O48Si23V (space group C2, no. 5) | r2SCAN | formation energy -2.99 eV/atom
OSc6Zr2 (space group P-3m1, no. 164) | r2SCAN | E_surf for the lowest-energy termination of the most easily formed face 1.38 J/m²
Pd2SbTb5 (space group I4/mcm, no. 140), (001) slab | RPBE | RPBE E_ads(H2S, molecular) -0.41 eV
GeSc2Te4 (space group C2/m, no. 12) | r2SCAN+rVV10 | bulk elastic modulus 43 GPa
BaZnAsF (space group P4/nmm) | r2SCAN | bulk elastic modulus 55 GPa; vs experimental value: bulk modulus 56 GPa (powder, synchrotron XRD in a diamond anvil cell to 17.5 GPa)
TbNi6Si4 (space group P-6m2) | r2SCAN | ρ 7.56 g/cm3 | energy above the convex hull of competing phases 4 meV atom⁻¹ | DOS at E_F 0.51 per eV per atom
As4BeCdSi2 (space group I-4, no. 82), (100) slab | r2SCAN | ionization potential 5.05 eV
As14CdCs4 (space group P2_1/c, no. 14) | r2SCAN+rVV10 | formation energy -0.39 eV/atom